[r2SCAN+U] CrNa3O4 in I-42m, tetragonal (remark: the magnetic order is undecided): maximum local moment m_max = 0.79 Bohr magnetons, magnetization = 0.10 T, ferromagnetic stabilization energy relative to the lowest competing magnetic order = 0.0 meV per magnetic atom
[DFT (PBE)] GaReSi in P4/nmm, tetragonal: compression modulus = 200 GPa
[DFT (r2SCAN)] KCdAu3C6N6 in C2, monoclinic: E_f = 0.14 eV per atom
[DFT (r2SCAN)] PdCoF6 in R-3, rhombohedral: volume = 12.0 Å^3/atom
[DFT (r2SCAN)] Rb2AuAs in Cmcm: magnetic moment per atom = 0.00 μB/atom
[DFT (r2SCAN)] LaNaS4 in P4/nbm, tetragonal: E_f = -1.40 eV per atom
[DFT (r2SCAN)] IrLu2O5 in C2/m, monoclinic: E_f = -2.71 eV per atom
[DFT (PBEsol)] K2Pt3S4 in Fddd: E_f = -0.72 eV per atom
[DFT (r2SCAN)] MnCsPO4 in P-3, trigonal: volume = 17.4 Å^3/atom
[DFT (PBE)] GaRh2 in I4/mmm, tetragonal: magnetic moment per atom = 0.00 μB/atom
[r2SCAN+U] CrAl3Zn2O8 in R-3m, rhombohedral: volume = 9.7 Å^3/atom
[DFT (PBE)] NbCsN2 in I-42d, tetragonal: E_f = -0.81 eV per atom
[r2SCAN+rVV10] V2RbS2F in P4/mmm, tetragonal: density = 3.80 g/cm³, formation energy with respect to competing phases = 152 meV atom⁻¹, atomisation energy per atom = 4.67 eV per atom
[DFT (r2SCAN)] Pt2Hf3Ge3 in Cmcm, orthorhombic: density = 13.64 g/cm³, atomisation energy per atom = 6.10 eV per atom, density of states at the Fermi level = 0.40 per eV per atom
[r2SCAN+rVV10] ScCsH2As2O8 in P21/c, monoclinic: density = 3.98 g/cm³, formation energy with respect to competing phases = -12 meV atom⁻¹, atomisation energy per atom = 4.72 eV per atom
[DFT (r2SCAN)] K3SbS2F4 in P1: magnetic moment per atom = 0.00 μB/atom
[r2SCAN+rVV10] UAsS in P4/nmm, tetragonal: density = 9.05 g/cm³, formation energy with respect to competing phases = -132 meV atom⁻¹, atomisation energy per atom = 5.52 eV per atom, density of states at the Fermi level = 0.52 per eV per atom [experiment: density = 9.326 g/cm³ (PbFCl type, X-ray diffraction)]
[DFT (r2SCAN)] Mn4Ni3As4 in P-43m: maximum local moment m_max = 3.91 Bohr magnetons, magnetization = 1.11 T, unsigned degree of spin polarisation at EF = 68 %, ferromagnetic stabilization energy relative to the lowest competing magnetic order = 55 meV per magnetic atom
[DFT (r2SCAN)] KIn(CN2)2 in R-3m: magnetic moment per atom = 0.00 μB/atom
[DFT (PBE)] CuLaS2 in P21/c, monoclinic: density = 5.28 g/cm³, formation energy with respect to competing phases = -31 meV atom⁻¹, atomisation energy per atom = 4.94 eV per atom [experiment: density = 5.3 g/cm³ (monoclinic, single crystal, X-ray density)]
[r2SCAN+U] Li2Co2S3O12 in I222, orthorhombic: E_f = -1.71 eV per atom
[hybrid DFT (HSE06)] alpha-PtO2 in P-3m1: calculated band gap = 2.99 eV [experiment: PtO2 (P-3m1): band gap = 1.8 eV (nanostructure, quoted from Jin et al.)]
[r2SCAN+U+rVV10 fit to orders] MnNiRb2Cl6 in P4/mmm, tetragonal: spin-wave bandwidth from exchange constants fitted to magnetic orderings = 107 meV, Curie-Weiss temperature from energy mapping = -265 K, spin-wave velocity vsw from exchange constants fitted to different magnetic orders = 13.3 km/s
[r2SCAN+rVV10] NiHgS2 in C2/m, monoclinic: E_f = -0.33 eV per atom